crystal; symmetry; case; theory; remark; result; observed
monoclinic ordered W0.6Mo0.4N; Cm, no. 8; -; r2SCAN; -; "shortest N–X distance (X in the first shell) 2.147 Å; maximum first-shell bond length around nitrogen 2.252 Å"; -
cubic ZrFe2Sn; Fm-3m, no. 225; -; r2SCAN; doubtful; electron effective mass 1.14 m_0; -
orthorhombic VFeAu4; Cmmm, no. 65; -; LDA; doubtful; calculated E_gap 0.00 eV; -
LaAg6Si2; P4/mmm; -; HSE06; -; density of states within about 0.2 eV of the Fermi energy 0.348 states/eV per atom; -
rhombohedral Mn3Fe2Co2; R3m, no. 160; -; HSE06; -; density of states within about 0.2 eV of the Fermi energy 0.832 states/eV per atom; -
tetragonal CoAg2Cu2; I4/mmm, no. 139; +1% biaxial strain in the (001) plane; r2SCAN; -; volume per atom 13.9 Å3/atom; -
hexagonal Fe3GeTe2; P6_3/mmc, no. 194; -; LDA; doubtful: it includes the strain energy of another functional's geometry; formation energy from the elements -0.07 eV atom⁻¹; -
1T-Gd2CCl2; -; -; rVV10; doubtful; hole eff. mass (directional harmonic avg.) 1.008 m_0; -
tetragonal Pt6ZnSb; P4/mmm, no. 123; +2.4% biaxial strain in the (001) plane; HSE06; -; calculated E_gap 0.00 eV; -
Ca4Ga3Ge; Pmm2; -; PBEsol; -; volume per atom 25.2 Å3/atom; -
tetragonal NaHg2GaS4; I-42m, no. 121; on the lattice of AgHg2GaS4; PET-MAD-S 1.6 (machine-learned potential); -; "G_VRH 11.52 GPa; VRH Young's modulus 32.43 GPa; C11 69.46 GPa; C12 57.54 GPa; C13 52.30 GPa; C33 62.29 GPa"; -
tetragonal ScAuPb5; P4/mmm, no. 123; -; PBEsol; -; wavenumber of the lowest-lying optical phonon at the Brillouin zone centre (negative if imaginary) 32.97 cm-1; -
orthorhombic Ni3Se; Cmcm, no. 63; on the lattice of Pd3Se; PBEsol+DMFT; -; calculated E_gap 0.00 eV; -
monoclinic ordered ScGa2Al0.5In0.5O6; C2, no. 5; -2% uniaxial strain along [100]; r2SCAN; -; "strain-induced change in total energy 2.622 meV per atom; axial stress under uniaxial loading (tensile positive) -3.444 GPa"; -
RbYCl2Br2; R3m; -; GW (G0W0 from PBE); -; calculated E_gap 6.44 eV; -
triclinic C2INO; P-1, no. 2; -; GW (G0W0 from r²SCAN); -; calculated E_gap 4.67 eV; -
monoclinic ordered Sc3Hf0.5Zr0.5O; Cm, no. 8; -; r2SCAN; -; formation energy from the elements -1.27 eV atom⁻¹; -
monoclinic C4H9Cl2F3O3PSSb; P2_1/c, no. 14; -; r²SCAN+D3(BJ)-ATM; doubtful: the cell isn't fully relaxed; hole eff. mass (directional harmonic avg.) 3.306 m_0; -
CeNi; Pm-3m; -; MACE-MPA-0 (machine-learned potential); -; Debye temperature ΘD from the average sound velocity 166.8 K; -
tetragonal Li3PO4; I-42m, no. 121; -; HSE06; -; volume per atom 9.6 Å3/atom; Li3PO4 (Pnma): volume = 9.93 Å³/atom (diffraction)
tetragonal ScPt6Cd; P4/mmm, no. 123; -; HSE06; -; incompressibility 213 GPa; -
FeGa3; P42/mnm; +2.25% shear strain between [100] and [001]; r2SCAN; doubtful; hole eff. mass (directional harmonic avg.) 1.586 m_0; -
monoclinic ordered HfSe2.5S0.5; Pm, no. 6; -; rev-vdW-DF2; -; volume per atom 22.8 Å3/atom; -
Hg2SiTe4; I-42m; -; AM05; -; formation energy from the elements -0.14 eV atom⁻¹; -
monoclinic TaWSe5; C2/c, no. 15; -; LDA; -; density of states within about 0.4 eV of the Fermi energy 0.636 states/eV per atom; -
monoclinic C2N4O4Se3; C2/c, no. 15; -; GW (G0W0 from r²SCAN); -; calculated lowest direct band-gap energy E_dir 2.895 eV; -
orthorhombic LuGe; Cmcm, no. 63; on the lattice of YGe; HISS; -; "density of states within about 0.2 eV of the Fermi energy 0.364 states/eV per atom; average Fermi velocity 6.297 10⁵ m/s; G_VRH 49.25 GPa; VRH Young's modulus 118.8 GPa; polycrystalline Poisson's ratio ν (Hill average) 0.206; polycrystalline longitudinal sound velocity 3.814 km s⁻¹"; -
cubic Hf3Pt; Pm-3n, no. 223; -; LAK; -; density of states within about 0.2 eV of the Fermi energy 1.129 states/eV per atom; -
tetragonal Y2SeO6; I-42m, no. 121; -; revTPSS; -; formation energy from the elements -2.30 eV atom⁻¹; -
tetragonal V2CrIr2CuGa2; P-4m2, no. 115; -; MACE-MPA-0 (machine-learned potential); -; incompressibility 186 GPa; -
orthorhombic RuCo2GeSi2; Amm2, no. 38; +2% uniaxial strain along [001], other dimensions held; r2SCAN; -; total magnetic moment per atom 0.31 μB/atom; -
rhombohedral PtN2O2; R-3m, no. 166; -; TASK; doubtful; electron effective mass 4.34 m_0; -